Ni4FeRu3 (R-3m), at 7.5 GPa
functional: PBEsol
magnetic moment per atom: 0.52 μB per atom

ScRuLa2O6 (P4/mmm), at 3 GPa
functional: PBE
remark: doubtful
largest atomic spin magnetic moment: 0.682 μ_B

InAuCuSn (P3m1)
functional: LDA
average DOS within approximately ±0.2 eV of the Fermi level: 0.331 states/eV per atom
mean Fermi velocity ⟨vF⟩: 10.61 10⁵ m/s

AgW3 (P2/m), uniaxially strained by -1% along [010]
functional: PET-OMat-S (machine-learned potential)
volume per atom: 16.4 Å³ per atom

TiS2, sheet
functional: MS2
electron affinity (EA): 6.02 eV

NiTi3Si4 (Pm)
functional: MACE-MPA-0 (machine-learned potential)
volume per atom: 14.0 Å³ per atom

NiAs-type iron monotelluride
functional: PBE
average DOS within approximately ±0.2 eV of the Fermi level: 0.999 states/eV per atom
DOS spin polarization near EF: -33.80 %
largest atomic spin magnetic moment: 1.928 μ_B
measured: FeTe (P4/nmm): ordered moment = 2.3 μB (for Fe, approximate)

CuLaS2 (P21/c), uniaxially strained by -2% along [010]
functional: PBEsol
a-axis lattice constant: 6.568 angstrom
length of lattice vector b: 7.090 angstrom
lattice parameter c: 6.867 angstrom
density: 5.593 g/cc
average distance from each atom to its closest neighbor: 2.443 angstrom
shortest La–X distance (X in the first shell): 2.826 angstrom
measured: CuLaS2 (P21/c): a = 6.619, b = 7.31, c = 6.926 Å (diffraction, on the paper's own axes); unstrained CuLaS2 (monoclinic, P21/c): density = 5.3 g/cm³ (single crystal, X-ray density)

ordered In0.5Ga0.5S (P-6m2)
functional: GW (G0W0@PBE)
calculated Eg^dir: 1.889 eV

ordered Hf0.2Ti0.8Se2 (P-3m1), uniaxially strained by +0.75% along [1-100]
functional: PBE+D3(BJ)
average Poisson strain: -0.145 %

alpha-lithium metaaluminate (R-3m), under biaxial strain of +1.2% in the (0001) plane
functional: r²SCAN
calculated Eg^dir: 7.162 eV

ordered W0.5Mo0.5S2, atomically thin sheet, biaxial in-plane strain ε = +1%
functional: PBE
strain energy Es: 2.799 meV atom⁻¹
mean in-plane 2D stress (positive = tensile): 1.633 N/m